| Crystal | Symmetry | System | Theory | Remark | Result | measured |
|---|---|---|---|---|---|---|
| FeCoNi | P3m1 | Pt at the Fe position, 1 in 9 | DFT (PBEsol) | - | cell parameter a 2.480 Å; c lattice constant 6.113 Å; mean distance between the dopant and its 12 nearest neighbours 2.527 Å; change in average atomic volume 1.774 % | - |
| Ga3As2Sb | Cm | neutral Sb antisite on the Ga site (next to 2 As and 2 Sb), 30-atom cell | PBE+D3(BJ) | - | theoretical energy separation between the highest filled and lowest empty states 0.000 eV | - |
| MgZn2O3 | P3m1 | (11-20) surface, 9.8 Å film | DFT (PBE) | - | specific surface energy 1.01 J/m² | - |
| ordered In0.25Ga0.75N | P3m1 | - | WC | - | theoretical largest spacing between adjacent energy levels near the Fermi level 0.605 eV; theoretical energy separation between the highest filled and lowest empty states 0.605 eV | In0.25Ga0.75N (alloy, P63mc): band gap = 2.55 eV (film, 105 nm, 295 K, optical transmission) |
| rock-salt yttrium mononitride | - | (110)-oriented surface, 6.9 Å film | HSE06@PBE | - | theoretical E_gap 1.92 eV | bulk YN (Fm-3m): band gap = 1.5 eV |
| In3Ga2AlP6 | P3m1 | neutral Al antisite on the In site (site 3 of 3), 36-atom cell, from the pure elements | SevenNet-l3i5 (machine-learned potential) | - | formation energy -0.96 eV | - |
| orthorhombic ruthenium diboride | - | - | PET-OMat-S (machine-learned potential) | - | volume per atom 9.0 A^3/atom | volume = 8.97 Å³/atom (diffraction) |
| Ru2Ir | Immm | (100)-oriented surface, 6.8 Å film | DFT (PBE) | - | work function Φ 4.43 eV | - |
| hexagonal tantalum disilicide | - | (0001)-oriented surface, 8.8 Å film | DFT (PBE) | - | mean nearest-neighbor separation 2.594 Å; film thickness measured between the outermost atomic centers 6.765 Å; minimum interatomic distance 2.543 Å | - |
| FeCo2Ni | P4/mmm | - | DFT (PBEsol) | - | compression modulus 213 GPa | - |
| BiSbTe3 | R3m | sheet, 3 layers | r2SCAN+D3(BJ) | - | mean nearest-neighbor separation 3.057 Å; thickness t measured between outermost atomic centres 28.28 Å; average layer-to-layer distance 10.42 Å | - |
| TlGaPAs | P3m1 | (11-20)-oriented surface, 4.1 Å film | DFT-LDA | doubtful: it includes the strain energy of another functional's geometry | specific surface energy 0.48 J/m² | - |
| ordered InP0.8As0.2 | R3m | - | DFT (PBE) | - | lowest zone-center optical phonon frequency (negative if imaginary) 34.82 cm-1 | - |
| Sn6Ge3Si5 | P1 | - | DFT-LDA | - | N(E) within ~0.4 eV of E_F 0.094 states/eV per atom | - |
| Al3In5Ga2As4Sb6 | Pm | - | PET-MAD-S 1.6 (machine-learned potential) | - | shear modulus (VRH average) 25.94 GPa; E_Hill 66.53 GPa; highest zone-center phonon frequency of the computed cell 348.0 cm-1; enthalpy of mixing ΔH_mix from the Cm end members In4GaAs2Sb3 and Al4GaAs2Sb3 6.701 meV/atom; Hill-averaged Poisson ratio 0.283; Vickers hardness (empirical model) 3.917 GPa | - |
| FeCoPtNi | Pmmm | Cu substituting for Co, 25% Cu | DFT (PBE) | - | N(E) within ~0.4 eV of E_F 0.738 states/eV per atom; spin polarization near the Fermi level -45.35 %; net spin magnetization integrated over the cell 21.01 μB; maximum local spin moment 2.977 μB | - |
| Sn3GeO8 | Cmmm | neutral Sn vacancy (site 1 of 2), 24-atom cell, from the pure elements | DFT (PBE) | - | formation energy 10.90 eV | - |
| ZrCuSiAs | P4/nmm | (100)-oriented surface, 5.5 Å film | WC | doubtful: it includes the strain energy of another functional's geometry | specific surface energy 2.00 J/m² | - |
| ScAlO3 | R3c | (11-20) surface, 7.7 Å film | DFT-LDA | - | ionization energy 6.87 eV | - |
| WSeS | C2/m | sheet, 2 layers | PBE+D3(BJ) | - | electron affinity (EA) 3.76 eV | - |
| W2S3Se | Pmm2 | Bi substituting for Se, 1 in 4 | PBE+D3(BJ) | - | cell parameter a 3.180 Å; lattice parameter b 12.68 Å; c lattice constant 5.516 Å; mean distance between the dopant and its 3 nearest neighbours 2.874 Å; change in average atomic volume 2.729 % | - |
| InGaAlSb3 | Cm | (010)-oriented surface, 6.6 Å film | DFT (PBEsol) | doubtful | work function Φ 4.72 eV | - |
| AlCu | P4/mmm | under +1.5% of biaxial strain in the (001) plane | WC | - | N(E) within ~0.4 eV of E_F 0.309 states/eV per atom | - |
| TaVSn4S2Se10 | - | sheet | DFT (PBEsol) | - | N(E) within ~0.4 eV of E_F 0.316 states/eV per atom | - |